Calculated properties

We ran PBE+D3 on hexagonal perovskite Ba3MgSb2O9 and found that its volume is 14.4 Å³/atom. Experimentally, Ba3MgSb2O9 (P63/mmc) has a volume of 14.21 Å³/atom (diffraction).

We ran DFT-PBEsol on aluminium (Al) and found that its volume is 16.2 Å³/atom. When it is measured, the volume is 16.41 Å³/atom (diffraction).